## Ni2TaPO7 in Cm
r2SCAN+rVV10 results
remark: not the ground state
magnetic moment: 0.4 μB per atom

## Mg8Sr3Er in P-4m2
r2SCAN results
magnetic moment: 0.2 μB per atom

## ordered MnGeS0.5Te1.5 in R3m
optB88-vdW results
remark: not the ground state
magnetic moment: 1.2 μB per atom

## BaMnSnSb in Cmcm
vdW-DF-cx results
magnetic moment: 1.0 μB per atom

## ScMn2Si2 in I4/mmm, in the DyMn2Si2 lattice
PBEsol results
magnetic moment: 0.7 μB per atom

## KLa2FeO6 in R-3
PBEsol+SOC results
magnetic moment: 0.3 μB per atom

## CrPd3 in Pm-3m, in the CrRh3 lattice
rSCAN results
magnetic moment: 0.7 μB per atom

## MgMnGe in P4/nmm
HSE06 results
magnetic moment: 1.4 μB per atom

## cesium hexafluorocobaltate(IV) (Cs2CoF6) in Fm-3m
PBEsol results
magnetic moment: 0.1 μB per atom

## TaPd2Ni in P4/mmm
WC results
magnetic moment: 0.0 μB per atom

## Sr2Fe2OS2Cl2 in I4/mmm, -2% uniaxial deformation along [001]
v2-sregTM results
magnetic moment: 0.9 μB per atom

## ordered CrIn0.5Ga0.5O4 in Imm2
rVV10 results
magnetic moment: 0.2 μB per atom

## copper metasilicate (CuSiO3) in Pmma, +1.5% uniaxial deformation along [010]
r2SCAN+rVV10 results
remark: not the ground state
magnetic moment: 0.2 μB per atom

## Mn2CoGa in F-43m, under biaxial strain of +1.2% in the (001) plane
HSE06 results
magnetic moment: 2.4 μB per atom
observed: unstrained Mn2CoGa (F-43m): saturation moment per atom 0.505 μB (polycrystal, SQUID magnetometry at 5 K in 5 T)

## RuMnTe4 in P2/m
rVV10 results
magnetic moment: 0.5 μB per atom

## MnFe2Pt in R-3m, in the MnFe2Ni lattice
HSE06 results
magnetic moment: 2.5 μB per atom

## CoNi3Ag2 in P2/m, in the CoNi3Cu2 lattice
MS-B86bl results
magnetic moment: 0.5 μB per atom

## epsilon-tricobalt nitride, +0.75% uniaxial deformation along [0001]
PBEsol results
magnetic moment: 0.6 μB per atom

## BaMnAs in P4/nmm
PBEsol+SOC results
magnetic moment: 0.6 μB per atom

## MoVTe4 in P-6m2, -4.5% uniaxial strain along [1-100], other dimensions held
HSE06 results
magnetic moment: 0.2 μB per atom

## FeRh2In in R-3m
PBEsol results
remark: not the ground state
magnetic moment: 0.0 μB per atom

## iron dicarbide (FeC2) in Cmmm, in the FeB2 lattice
LDA results
magnetic moment: 0.1 μB per atom

## titanium tribromide (TiBr3) in R-3
HSE06+D3(BJ) results
magnetic moment: 0.2 μB per atom

## CsErS2 in R-3m
PBEsol+U results
magnetic moment: 0.8 μB per atom

## Pt4NiHg in P4/mmm
optB88-vdW results
remark: doubtful
magnetic moment: 0.2 μB per atom

## VPt2Al in Fm-3m
LDA (VWN) results
magnetic moment: 0.4 μB per atom

## CuO2 in Immm
r2SCAN results
magnetic moment: 0.3 μB per atom

## Cu2NiPbO4 in P2/m, in the Cu2NiSnO4 lattice
PBEsol results
magnetic moment: 0.2 μB per atom

## L12 MnPt3 in Pm-3m, under biaxial strain of +1.6% in the (110) plane
PBEsol results
magnetic moment: 1.1 μB per atom
observed: unstrained MnPt3 (Cu3Au type, Pm-3m): saturation moment per atom 1.03 μB (77 K)

## GdKO2 in R-3m
HSE06 results
magnetic moment: 1.8 μB per atom

## VZrS3Te in P3m1, in the HfZrS3Te lattice
HSE06+D3(BJ) results
magnetic moment: 0.3 μB per atom

## CoNiIr4 in P4/mmm
BLYP results
magnetic moment: 0.2 μB per atom